When C14 TaCo2 [No. 194] (-1% biaxial strain in the (0001) plane) is calculated with PBEsol, the density of states within about 0.4 eV of the Fermi level is 1.411 states/eV per atom, the energy relative to the unstrained cell is 4.225 meV/atom and the mean in-plane stress, positive in tension is -5.605 GPa.

We ran r²SCAN on Nb2W3TiC6 [No. 99] and found that its density of states within about 0.4 eV of the Fermi level is 0.404 states/eV per atom.

When Mn2Ga5 [P4/mbm] (-1.5% biaxial strain in the (001) plane) is calculated with PBEsol, the density of states within about 0.4 eV of the Fermi level is 0.461 states/eV per atom, the spin polarisation near the Fermi level is -22.95 %, the largest spin moment on one atom is 2.101 μB and the mean in-plane stress, positive in tension is -4.722 GPa. As measured, unstrained Mn2Ga5 (P4/mbm) has an ordered moment of 1.777 μB (for Mn, neutron diffraction).

When Ti2WSi3C6 [No. 156] is calculated with TASK, the density of states within about 0.4 eV of the Fermi level is 0.179 states/eV per atom.

We ran PBEsol on HfWN2 [P-6] (+1.6% biaxial strain in the (10-10) plane) and found that its density of states within about 0.4 eV of the Fermi level is 0.175 states/eV per atom, its energy relative to the unstrained cell is 10.50 meV/atom and its mean in-plane stress, positive in tension is 9.182 GPa.

We ran PBEsol on La3ScSb5 [No. 193] (remark: doubtful: the k-mesh, or the interpolation on it, may be too coarse) and found that its density of states within about 0.4 eV of the Fermi level is 0.386 states/eV per atom.

When HfTiZr2Te8 [C2] is calculated with vdW-DF3-opt2, the density of states within about 0.4 eV of the Fermi level is 0.397 states/eV per atom.

We ran PBEsol+SOC on BaPd4O8 [No. 166] (remark: doubtful: a missing or small moment may come from starting with too little spin, or none) and found that its density of states within about 0.4 eV of the Fermi level is 0.826 states/eV per atom.